KBa7Ni9Ru3Zn4GeAs15 [Pmm2] was studied in DFT-r2SCAN, where its density equals 6.45 g/cm^3, its energy relative to competing phases equals 50 meV per atom, its E<sub>coh</sub> per atom equals 3.91 eV/atom and its electronic density of states at the Fermi level N(E<sub>F</sub>) equals 0.54 per eV per atom. CaGeF6 [R-3] was studied in an estimate of Ce³⁺'s light (PBEsol ΔSCF and a learned potential's force constants, scaled to measurement), where its estimated photon energy of 5d → 4f emission from trivalent cerium equals 4.38 eV. As on Se's site in cristobalite-like GeSe2 [I-42d] was studied in r²SCAN+rVV10, against HSE06's band edges, where its trap depth of the deepest defect level, relative to the nearest band edge equals 1.12 eV, its donor ionisation energy (E<sub>C</sub> − E<sub>D</sub>) equals 2.03 eV and its depth of the impurity acceptor level above the top of the valence band equals 1.25 eV. Within r²SCAN+U, nickel aluminum chromium oxide (NiAlCrO<sub>4</sub>) [Imma] is found to have a volume of 9.8 Å³/atom. nickel tungsten oxide (Ni<sub>2</sub>W<sub>3</sub>O<sub>8</sub>) [P6<sub>3</sub>mc] was studied in r²SCAN+U, where its volume equals 11.1 Å³/atom. barium tantalum arsenide (Ba<sub>2</sub>TaAs<sub>3</sub>) [Pnma] (temperature: 300, carriers: electrons, doping: 19) was studied in AMSET in r²SCAN with spin-orbit coupling, where its μ<sub>n</sub> at room temperature from AMSET equals 36 cm²/Vs, its S (AMSET, n<sub>e</sub> = 10¹⁹ cm⁻³, T = 300 K) equals -317 μV/K and its AMSET power factor at room temperature and optimal electron doping equals 22.4 μW/(cm K²). A (114)-oriented surface of CaPt<sub>2</sub>Ga<sub>2</sub> intermetallic [I4/mmm] was studied in DFT-r2SCAN, where its surface energy σ equals 1.10 J/m^2. Within r²SCAN+U, the point defect Vac<sub>O</sub><sup>0</sup> in barium nickel iridium oxide (Ba<sub>2</sub>NiIrO<sub>6</sub>) [I4/mmm] is found to have a change in total cell magnetization due to one vacancy of 0.00 Bohr magnetons. A (01-18)-oriented surface of Sc<sub>2</sub>HfWOs<sub>4</sub> intermetallic [R-3m] was studied in DFT-r2SCAN, where its surface energy σ equals 2.74 J/m^2. HfTi<sub>2</sub>SbN<sub>2</sub> [P6<sub>3</sub>/mmc] was studied in DFT-r2SCAN, where its magnetic moment per atom equals 0.00 μB/atom. Within DFT-r2SCAN, titanium indium carbide (Ti<sub>2</sub>InC) [R-3m] is found to have a volume of 15.0 Å³/atom. Within DFT-r2SCAN, actinium oxide (Ac<sub>3</sub>O<sub>4</sub>) [P-31m] is found to have a volume of 20.4 Å³/atom.